{"formula": "LiNbS3", "sg": "R3c", "xc": "GGA-PBE", "computed lowest direct bandgap [eV]": 1.003}
{"formula": "MgCd2Zn3Se6", "sg": "P31m, No. 157", "case": "[1-100] axis strained uniaxially by +1.2%", "xc": "LDA", "computed lowest direct bandgap [eV]": 0.961}
{"formula": "orthorhombic tridymite (SiO2)", "sg": "C2221", "xc": "PBE+D3", "computed lowest direct bandgap [eV]": 5.727, "experiment": "SiO2 (P42/mnm): optical gap = 8.75 eV (single crystal, 290 K, optical absorption threshold)"}
{"formula": "PbSnSSe", "sg": "P-6m2, No. 187", "case": "0.5 GPa", "xc": "HSE", "computed lowest direct bandgap [eV]": 1.128}
{"formula": "Pb2ZrSnO6", "sg": "P4mm", "xc": "LDA", "computed lowest direct bandgap [eV]": 2.540}
{"formula": "Al3SbAs2", "sg": "I-4m2, No. 119", "xc": "HSE06@PBE", "computed lowest direct bandgap [eV]": 1.844}
{"formula": "ordered InSe0.5S0.5", "sg": "P3m1, No. 156", "xc": "r²SCAN", "computed lowest direct bandgap [eV]": 0.870}
{"formula": "ordered CdS0.5Se0.5", "case": "2D form", "xc": "GGA-PBE", "computed lowest direct bandgap [eV]": 1.573}
{"formula": "NaMgAs", "sg": "P4/nmm, No. 129", "case": "[001] axis strained uniaxially by +1.5%", "xc": "HSE06@PBE", "computed lowest direct bandgap [eV]": 1.577}
{"formula": "Al3P2As", "sg": "P3m1, No. 156", "xc": "HSE06@PBE", "computed lowest direct bandgap [eV]": 2.545}
{"formula": "PbSO3", "sg": "P21/m", "case": "+2% uniaxial strain along [001]", "xc": "HSE06@PBE", "remark": "doubtful: the step to a band edge, which was taken from another method's bands, may not hold here", "computed lowest direct bandgap [eV]": 4.394}
{"formula": "SnSSe", "sg": "Cc, No. 9", "xc": "PBE0", "computed lowest direct bandgap [eV]": 3.209}
{"formula": "quartz-type gallium(III) arsenate", "case": "(0001)-plane biaxial strain: +1%", "xc": "GGA-PBE", "computed lowest direct bandgap [eV]": 3.105}
{"formula": "TlCl", "sg": "Fm-3m", "case": "+1.5% uniaxial strain along [001]", "xc": "GW (G₀W₀@PBE)", "computed lowest direct bandgap [eV]": 3.983, "experiment": "unstrained TlCl (Pm-3m): smallest direct gap = 3.42 eV"}
{"formula": "Zr2SiN4", "sg": "Imma", "xc": "GGA-PBE", "computed lowest direct bandgap [eV]": 1.000}
{"formula": "BaSrSnTiO6", "sg": "F-43m, No. 216", "case": "5 GPa", "xc": "PBE+U", "computed lowest direct bandgap [eV]": 3.465}
{"formula": "ordered In0.5Ga0.5Se", "case": "2D form, biaxial strain ε_∥ = +1.5%", "xc": "HSE06+D3(BJ)", "computed lowest direct bandgap [eV]": 2.345}
{"formula": "MgCdS2", "sg": "P4/mmm", "xc": "revPBE+D3(BJ)", "computed lowest direct bandgap [eV]": 1.663}
{"formula": "ordered AlP0.5As0.5", "sg": "P-4m2, No. 115", "case": "(001)-plane biaxial strain: -1.2%", "xc": "LDA", "computed lowest direct bandgap [eV]": 1.401}
{"formula": "MgSn5O6", "sg": "P4mm", "case": "+1.5% biaxial strain in the (001) plane, other dimensions held", "xc": "PBE+D3(BJ)", "computed lowest direct bandgap [eV]": 1.565}
{"formula": "Al3V3N8", "sg": "R-3m, No. 166", "case": "(0001)-plane biaxial strain: -4.5%", "xc": "HSE", "remark": "doubtful: the step to a band edge, which was taken from another method's bands, may not hold here", "computed lowest direct bandgap [eV]": 1.056}
{"formula": "cubic magnesium fluorozirconate", "xc": "GGA-PBEsol", "computed lowest direct bandgap [eV]": 6.734}
{"formula": "ScInN2", "sg": "P4/mmm", "xc": "MS2", "computed lowest direct bandgap [eV]": 1.025}
{"formula": "Ga2S2Te", "sg": "I41md, No. 109", "case": "(001) plane strained biaxially by +2.4%, remaining dimensions unchanged", "xc": "HSE06@PBE", "computed lowest direct bandgap [eV]": 3.053}